Simulation summary

According to DFT (r2SCAN), Pb7SiO16 in Immm has a net spin moment of 0.0 μB/atom.

According to Boltzmann equation in r²SCAN+U, Na2CuFeO4 in P2/m has a relative contribution of phonon coherences to the lattice thermal conductivity at room temperature (BTE, r2SCAN+U) of 2.62 % and a mean relative phonon linewidth at room temperature (r2SCAN+U) of 1.4 %.

At the DFT (r2SCAN) level, ZnAlPS in R3m shows an average volume per atom of 20 A^3/atom.

At the r²SCAN+rVV10 level, a (210) slab of RbBi2 in Fd-3m shows an E_surf of 0.4 J/m^2.

At the hybrid DFT (HSE06) level, SiS2 in P2_1/c shows a calculated smallest direct gap of 4.17 eV.

At the Meep, on r²SCAN+D4 with the gap of HSE06 level, Bi2Ge2Se5 in P-3m1 shows a wire-grid polarisation extinction ratio for 193 nm light of 3.6 dB and an optical transmission through the wire-grid polarizer (WGP) at 193 nm of 20 %.

At the hybrid DFT (HSE06) level, CaFe2O4-type BaDy2S4 (remark: 4f levels left out) shows a calculated smallest direct gap of 2.62 eV and a calculated band gap with SOC of 2.59 eV.

At the DFT (r2SCAN) level, a (101) slab of BiAlTeCl4 in I-4 shows an E_surf of 0.1 J/m^2.

According to r²SCAN+rVV10, CdAlSbSe in I212121 has a mass density of 4.94 g/cm^3, an energy relative to competing phases of 40 meV/atom and a cohesive energy per atom of 3.12 eV/atom.

At the DFT (r2SCAN) level, CaCuSi2 in P2_1/m shows a mass density of 3.78 g/cm^3, an energy relative to competing phases of 34 meV/atom, a cohesive energy per atom of 4.26 eV/atom and a total DOS at the Fermi energy of 0.18 per eV per atom.

According to Boltzmann equation in r²SCAN, with Na's mass set to 132.9, NaTmGeO4 in Pnma (temperature: 300, mass of: Na, mass: 132.9) has a κl,avg (300 K, BTE, r2SCAN, mass of one element modified) of 3.39 W/(m·K), a r2SCAN Boltzmann-transport lattice thermal conductivity κl along the best-conducting direction at room temperature after mass substitution on one element of 3.90 W/(m·K), a minimum over directions of the lattice thermal conductivity κl at room temperature from r2SCAN Boltzmann transport with mass substitution on one element of 2.87 W/(m·K), a ratio of maximum to minimum directional lattice thermal conductivity at room temperature from the Boltzmann transport equation with r2SCAN and an altered atomic mass for one element of 1.36, a mean phonon thermal conductivity of the isotopically pure crystal at room temperature from the Boltzmann transport equation in r2SCAN, with the mass of one element altered of 3.41 W/(m·K) and a r²SCAN BTE mode-averaged phonon linewidth normalized by frequency at room temperature with mass substitution on one element of 2.16 %.

According to DFT (LDA), 211 MAX phase Hf2AlC has a net spin moment of 0.0 μB/atom.

At the DFT (r2SCAN) level, ordered TiIn0.8Al0.2 in P4/mmm shows a mass density of 6.50 g/cm^3, an energy relative to competing phases of 5 meV/atom, a cohesive energy per atom of 3.96 eV/atom and a total DOS at the Fermi energy of 0.59 per eV per atom.

According to DFT (r2SCAN), Na2Sn2Se5 in Pbca has a K0 of 20 GPa.

At the DFT (r2SCAN) level, the (111) surface of Sc4Hf3O12 in P-1 shows an ionisation energy of 6.8 eV.

According to AMSET without the carriers' screening of phonons (r²SCAN's bands fitted to HSE06's, with spin-orbit coupling), Cu2BeSiS4 in I-42m has a polar optical phonon (POP) fraction of intrinsic electron scattering at 600 K of 91 %, an AMSET n-type PF_best/PF_worst at 600 K and the optimal doping for the best axis of 2.8, an n-type PF_max at 600 K (AMSET, best axis) of 35.5 μW/(cm K²), an electrical conductivity σ calculated with AMSET for 10¹⁹ cm⁻³ electron doping at 600 K of 35 S/cm and an AMSET carrier mobility at an n-type doping level of 10¹⁹ cm⁻³ and T = 600 K of 22 cm2/V·s.

According to DFT (r2SCAN), ZrTi2Sb in P4_2/mmc has a K0 of 109 GPa.

Experimentally, PrLuSe3 (Cmcm) has an optical gap of 1.56 eV (at an unstated temperature, by diffuse reflectance). At the hybrid DFT (HSE06) level, PrLuSe3 in Cmcm (remark: 4f levels left out) shows a calculated band-gap energy of 1.1 eV.

At the r²SCAN, from the optical spectrum level, YZr3Ir2 in Pmc2_1 shows an intraband plasma energy ħω_p of 2.68 eV.

At the r²SCAN+rVV10, with independent particles level, Ba3Sn4Bi in Cmc2_1 shows a film k at 193 nm of 1.89, a film n at 193 nm of 0.87 and a thickness for OD 3 at 193 nm of 60 nm.

According to DFT (r2SCAN), BaPd2P2 in I4/mmm has a K0 of 102 GPa.

According to phonons at Γ and the response to a field (r²SCAN), zircon-type YAsO4 has a total (electronic + ionic) dielectric constant passed to AMSET of 9.4 and an effective polar phonon frequency in energy units of 62 meV.

According to DFT (r2SCAN), CaRhCu in Imma has a modulus of elasticity in shear of 43 GPa and a modulus of elasticity in tension of 113 GPa.

According to DFT (r2SCAN), Ga2SnTe in I-42d has a mass density of 5.33 g/cm^3, an energy relative to competing phases of 36 meV/atom and a cohesive energy per atom of 2.98 eV/atom.